Task: estimate the HSE06@PBE result for the monoclinic HfO2 (010) surface (10.4 Å film).
Answer: valence band maximum below the vacuum level 4.89 eV

Task: estimate the optB88-vdW result for a (10-11) film of LiNbO3 (about 9 Å thick, with Se for the outermost O).
Answer: valence band maximum below the vacuum level 6.70 eV

Q: What does RPBE give for a (11-20) surface slab of InScN2 (about 7 Å thick, with Y for the outermost Sc)?
A: The valence band maximum below the vacuum level is 4.07 eV.

Q: What does HSE06@PBE give for the CsCl-type KCl (110) surface (16.3 Å film)?
A: The valence band maximum below the vacuum level is 6.58 eV.
When KCl (Fm-3m) is measured, the ionisation energy is 8.6 eV (slow-electron absorption).

Task: estimate the r²SCAN result for the AlInP2 (100) surface in Pmn21, No. 31 (6.0 Å film).
Answer: valence band maximum below the vacuum level 5.74 eV

Task: estimate the rev-vdW-DF2 result for a two-dimensional (2D) nanosheet of tetragonal SnO (2 layers).
Answer: valence band maximum below the vacuum level 4.77 eV
Experiment gives SnO (P4/nmm) an ionisation energy of 4.65 eV (film, p-type, measured in air, photoelectron spectroscopy in air).

Task: estimate the HSE06 result for the Pb3S2Se (11-20) surface in P-3m1, No. 164 (8.4 Å film).
Answer: valence band maximum below the vacuum level 5.00 eV

Q: What does GGA-PBEsol give for the Ga2PSb (11-20) surface in P3m1, No. 156 (4.1 Å film)?
A: The valence band maximum below the vacuum level is 5.36 eV.

Task: estimate the HSE06@PBE result for a two-dimensional (2D) nanosheet of GaSe (under -0.8% of biaxial strain in its plane).
Answer: valence band maximum below the vacuum level 6.24 eV

Q: What does LDA give for the chalcopyrite CdGeAs2 (110) surface in I-42d, No. 122 (8.4 Å film)?
A: The valence band maximum below the vacuum level is 5.03 eV.

Q: What does PW91 give for the wurtzite MgSe (11-20) surface in P63mc, No. 186 (6.3 Å film)?
A: The valence band maximum below the vacuum level is 6.04 eV.

Task: estimate the HSE06@PBE result for the GeSi3 (100) surface in C2/m, No. 12 (6.3 Å film, hydrogen-capped).
Answer: valence band maximum below the vacuum level 5.18 eV